SrNiLiGa (space group R3m) by DFT-r2SCAN (remark: without LO-TO splitting) → highest-frequency Γ mode without LO–TO splitting 413 1/cm
LaYV2O8 (space group I-4m2, No. 119), external pressure of 3 GPa by DFT-r2SCAN → low-frequency dielectric constant 11.4
SiO2 (space group C2, No. 5), (010)-plane biaxial strain: -2.4% by HISS → calculated lowest direct band-gap energy E_dir 8.570 eV [experiment: unstrained SiO2 (P42/mnm): optical gap 8.75 eV (single crystal, 290 K, optical absorption threshold)]
CdHgSTe (space group R3m), -3.6% biaxial strain in the (10-10) plane by DFT-PBEsol → volume 28.5 Å^3/atom
InGaAlP2As (space group Cm, No. 8) by SevenNet-l3i5+D3(BJ) (machine-learned potential) → enthalpy of formation -0.36 eV/atom
Cs2AuBr (space group R-3m, No. 166) by vdW-DF2 → elastic stiffness coefficient c33 14.47 GPa, elastic stiffness coefficient c44 9.33 GPa, polycrystalline Poisson's ratio ν (Hill average) 0.300, isotropic aggregate V_P 2.018 km s⁻¹, v_t (polycrystal) 1.078 km s⁻¹, Debye temperature derived from elastic moduli 96.36 K
Mg2TiO4 (space group P-3m1, No. 164) by DFT-r2SCAN → lowest zone-center optical phonon frequency (negative if imaginary) 94.52 1/cm, ⟨ε_∞⟩ 3.286, long-wavelength refractive index n_∞ averaged over polarisation directions 1.813, birefringence Δn (n_e − n_o) 0.064 [experiment: Mg2TiO4 (cubic, Fd-3m): refractive index 1.959 (at 589 nm)]
GdGa3O6 (space group R3) by DFT-HSE06 → lowest zone-center optical phonon frequency (negative if imaginary) 127.8 1/cm
AlGaTe3 (space group Cmc2_1, No. 36) by rVV10 → volume 30.4 Å^3/atom
ordered Mg0.25Zn0.75S (space group P-4m2, No. 115) by WC (remark: doubtful: it includes the strain energy of another functional's geometry) → enthalpy of formation -0.97 eV/atom
AgO (space group P4_2/mmc, No. 131) by RPA@r2SCAN → enthalpy of formation -0.02 eV/atom [experiment: Ag2O2 (P21/c): formation enthalpy -5.8 kcal/mol (298 K)]
NiTe (space group Cmcm, No. 63) by DFT-PBEsol → e-ph coupling constant 0.271, 300 K electron mean free path 9.806 nm
ordered Sn0.25Si0.75 (space group Imm2, No. 44), uniaxial [001] strain of -0.8% by DFT-HSE06 → calculated lowest direct band-gap energy E_dir 0.819 eV, energy relative to the unstrained structure 0.653 meV per atom, axial stress under uniaxial loading (tensile positive) -1.120 GPa
Ga3Al2PAs4 (space group R3m), -2.4% uniaxial strain along [11-20] by DFT-r2SCAN → volume 22.0 Å^3/atom
AlBAsSb (space group R3m) by DFT-r2SCAN (remark: without LO-TO splitting) → highest-frequency Γ mode without LO–TO splitting 557 1/cm
Ba2Cu3AgO4 (space group C2/m, No. 12), uniaxial [010] strain of -2% by DFT-r2SCAN → maximum distance from Ag to its first-shell neighbors 2.101 angstrom, strain averaged over the two transverse directions 0.535 %